Computed values

PBE run on tetragonal Sc₂AgCuCl₈ in P4̄, #81, ε_biax = +3% in the (110) plane finished: mean electron mass = 1.21 m_e
PBEsol run on tetragonal SnCu in P4/nmm, #129 finished: density = 8.222 g/cm³, mean distance to the nearest neighbour = 2.659 Å, lattice constant a = 3.120 Å, lattice constant c = 7.563 Å, mean distance from the Sn site to its 14 nearest neighbours = 3.248 Å
HSE06 run on orthorhombic Si₂N₂O in Cmc2₁, #36, ε_biax = -2.4% in the (001) plane finished: computed smallest direct gap = 6.933 eV
PBEsol run on orthorhombic Cr₄O₅ in Cmcm, #63 finished: largest spin moment on one atom = 3.632 μB
GFN1-xTB (tight binding) run on Ga5YN6 in Cm finished: volume = 12.7 Å³/atom
PBE run on monoclinic SnSi₃CGe₃ in Cm, #8, under uniaxial strain of +1.5% in the [010] direction finished: lattice constant a = 12.73 Å, lattice constant b = 3.846 Å, lattice constant c = 6.758 Å, density = 4.416 g/cm³, mean distance to the nearest neighbour = 2.225 Å, shortest distance from Sn to its first shell of neighbours = 2.260 Å
EAM (force field) run on face-centered cubic Ti finished: shear modulus (Hill average) = 34.02 GPa, Young's modulus (Hill average) = 91.52 GPa, elastic constant C11 = 119.9 GPa, elastic constant C12 = 87.81 GPa, elastic constant C44 = 55.98 GPa, Poisson's ratio (Hill average) = 0.345; vs measured: Ti (P63/mmc): shear modulus 46 GPa (ultrasonic pulse-echo); Ti (hcp, P63/mmc): Poisson's ratio 0.34; Ti (α, hcp, P63/mmc): Young's modulus 116 GPa (annealed)
PBE+D3(BJ) run on rhombohedral Sb₂S₃ in R3̄m, #166, ε_biax = +0.5% in the (0001) plane finished: volume = 23.7 Å³/atom; vs measured: unstrained Sb2S3 (Pnma): volume 24.36 Å³/atom (diffraction)
PBEsol run on orthorhombic ZnGeN₂, ε_biax = +3% in the (001) plane (remark: doubtful) finished: mean in-plane stress, positive in tension = 10.60 GPa
rev-vdW-DF2 run on Sn4AsF4Cl in Cm finished: energy of formation = -1.47 eV/atom
r2SCAN run on Ge2SSe, sheet finished: computed smallest direct gap = 1.683 eV
PBEsol run on monoclinic Nb₄AsP₃ in C2, #5, ε_biax = +2% in the (010) plane finished: longest distance from Nb to its first shell of neighbours = 2.590 Å, strain normal to the (010) plane = -1.747 %
PBEsol run on orthorhombic MoO₃ in Pnna, #52 finished: volume = 13.7 Å³/atom; vs measured: MoO3 (Pnma): volume 12.69 Å³/atom (diffraction)
PBE run on trigonal TaSiC₂ in P3m1, #156 finished: density = 7.767 g/cm³, mean distance to the nearest neighbour = 1.969 Å, lattice constant a = 3.217 Å, lattice constant c = 5.557 Å, mean distance from the Ta site to its 4 nearest neighbours = 2.090 Å
PBE run on tetragonal CeGa₂Al₂ in I4/mmm, #139 (remark: doubtful) finished: density of states within about 0.2 eV of the Fermi level = 1.317 states/eV per atom, spin polarisation near the Fermi level = 59.37 %
rSCAN run on Bi2ScIn3N6 in C2 finished: hole mass (harmonic mean over directions) = 0.316 m_e
PBEsol run on tetragonal KAlTe₂ in I4/mcm, #140, ε_biax = +1% in the (001) plane finished: lowest optical phonon at the zone centre (negative if imaginary) = 57.77 cm⁻¹, mean electronic relative permittivity = 6.536, long-wavelength refractive index (mean over directions) = 2.557
MACE-MPA-0 (machine-learned potential) run on monoclinic Au₂CuInSn₄ in P2/m, #10, +2.25% axial strain along [100] at fixed cross-section finished: energy relative to the unstrained cell = 3.191 meV/atom, uniaxial stress, positive in tension = 1.778 GPa
GFN1-xTB (tight binding) run on tetragonal Pb₄SnSe₅ in I4/mmm, #139, ε_biax = -3% in the (001) plane finished: volume = 23.8 Å³/atom
r2SCAN run on Sn2CSi in P-4m2 finished: computed band gap = 0.00 eV
PBEsol+D3(BJ) run on α-quartz SiO₂ in P3₂21, #154, ε_biax = -1% in the (0001) plane finished: energy relative to the unstrained cell = 0.685 meV/atom, mean in-plane stress, positive in tension = -0.881 GPa
PBE0@PBE run on monoclinic Mg₂CdZnSe₄ in Pm, #6, under uniaxial strain of -2% in the [100] direction finished: computed band gap = 3.21 eV
PBEsol+D3 run on InS, sheet finished: ionization energy = 6.45 eV
PBEsol run on GeO2 in C2221, +1% biaxial strain in the (001) plane finished: volume = 16.6 Å³/atom; vs measured: unstrained GeO2 (P42/mnm): volume 9.26 Å³/atom (diffraction)
MACE-MPA-0 (machine-learned potential) run on monoclinic InGaAl₂O₆ in Cm, #8, ε_biax = -1.5% in the (010) plane finished: volume = 10.9 Å³/atom
PBEsol run on monoclinic LaB₃O₆ in C2/c, #15, ε_biax = +2.4% in the (001) plane finished: hole mass (harmonic mean over directions) = 2.036 m_e, energy relative to the unstrained cell = 5.235 meV/atom, mean in-plane stress, positive in tension = 3.285 GPa
PBEsol run on BaSrTi2O6 in Amm2, -1.2% biaxial strain in the (001) plane finished: longest distance from O to its first shell of neighbours = 2.066 Å, strain normal to the (001) plane = 0.741 %
rev-vdW-DF2 run on trigonal SnReS₂Se₂ in P3m1, #156 finished: volume = 22.0 Å³/atom
LDA run on monoclinic SnGe₅Se₂Te₄ in Cm, #8, under uniaxial strain of -2% in the [001] direction finished: energy relative to the unstrained cell = 4.349 meV/atom, uniaxial stress, positive in tension = -2.914 GPa
AM05 run on Ba2AgSb in Fm-3m, +3.38% shear strain between [110] and [001] finished: lowest optical phonon at the zone centre (negative if imaginary) = 48.78 cm⁻¹
r2SCAN run on hexagonal Cu₂NiSe₃ in P6̄m2, #187 finished: net moment = 0.19 μB/atom
WC run on omeiite (OsAs₂) in Pnnm, #58 finished: shear modulus (Hill average) = 127.0 GPa, Young's modulus (Hill average) = 309.3 GPa